Calculated properties

compound	space group	system	theory	remark	volume [Å³ per atom]	lab value
chalcopyrite ZnSiAs2	I-42d	+2.4% [001] uniaxial strain	PET-MAD-S 1.6 (machine-learned potential)	-	21.7	-
SnGeSi	P-3m1	-	HSE06	-	25.6	-
Sc2CuAgTe4	Ima2	-	r2SCAN	-	26.1	-
yttrium gallium oxide Y3GaO6	Cmc21	biaxially strained by +2% in the (001) plane	r2SCAN	-	13.7	-
Sn5Ge6C	Pm	-	r2SCAN	-	25.4	-
rubidium potassium zinc phosphide Rb2K2ZnP2	R-3m	+3.6% [1-100] uniaxial strain	PBEsol	-	35.9	-
C12H8N2Te4	P-1	biaxially strained by -1% in the (001) plane	r2SCAN+D3(BJ)	-	12.8	-
cobalt niobium germanide Co2Nb3Ge4	C2/m	-	PET-OMat-S (machine-learned potential)	-	15.4	-
Ta4Nb3W intermetallic	P4/mmm	-1.6% [100] uniaxial strain	r2SCAN	-	17.7	-
Ga4AlBAs6	P3m1	biaxially strained by -1% in the (11-20) plane	PBEsol	-	21.2	-
calcium rhodium sulfide CaRhS3	Cmcm	-	r2SCAN	-	18.3	-
Zr5Al2C3	R-3m	-	PET-OMAD-S (machine-learned potential)	-	16.1	-
TaTi3C2Si2	Pmm2	-	MS0	-	13.8	-
scandium carbide Sc2C	P-3m1	biaxially strained by -0.75% in the (0001) plane	HSE06	-	17.7	-
calcium tungsten arsenide CaWAs3	C2/m	-	r2SCAN	-	25.3	-
C20H24N4O10	P-1	pressure: 1.5 GPa	PET-MAD-S 1.6+D3(BJ) (machine-learned potential)	-	8.4	C20H24N4O10 (P-1) at ambient pressure: volume 9.40 Å³/atom (90 K, diffraction)
CaIn2	P63/mmc	+3% biaxial strain in the (11-20) plane	PBEsol	-	27.3	-
GeH4	I-43m	pressure: 1 GPa	LDA	-	10.8	-
Sc2SbS	R-3m	-	optB88-vdW	-	21.5	-
RbAlS2	P42/m	-	LDA	-	34.4	-
Eu2Rh2Al8SiGe3	I4mm	-	PBEsol	-	18.0	-
C8H10P2	P21/c	pressure: 4 GPa	rVV10	-	8.7	-
AgTe2O5	C2/c	biaxially strained by +0.8% in the (001) plane	r2SCAN+D3(BJ)	-	15.0	-
RbLiGeF6	P312	-	r2SCANh	-	15.2	-
NbWCu2Al4	C2	-	MACE-MPA-0 (machine-learned potential)	-	14.8	-
FeCo2B	Pnma	+2.4% biaxial strain in the (010) plane	PBEsol	-	9.4	-
calcium hafnium platinum oxide Ca4HfPtO8	P2/m	-	r2SCAN	-	12.9	-
IrRu5 intermetallic	Cmmm	pressure: 12 GPa	r2SCAN	-	13.3	-
magnesium beryllium zinc selenide MgBeZn2Se4	C2	-	MACE-MPA-0 (machine-learned potential)	-	22.8	-
cobalt nickel germanide Co2NiGe	P4/mmm	-	HSE06	doubtful	12.2	-
corundum-type Ga2O3	-	biaxially strained by +1.2% in the (10-10) plane	MACE-MPA-0 (machine-learned potential)	-	10.1	unstrained Ga2O3 (C2/m): volume 10.44 Å³/atom (273 K, diffraction)
HgBr2	Cmc21	at 1.5 GPa	r2SCAN+D3(BJ)	doubtful	29.2	HgBr2 (Cmc21) at ambient pressure: volume 32.73 Å³/atom (diffraction)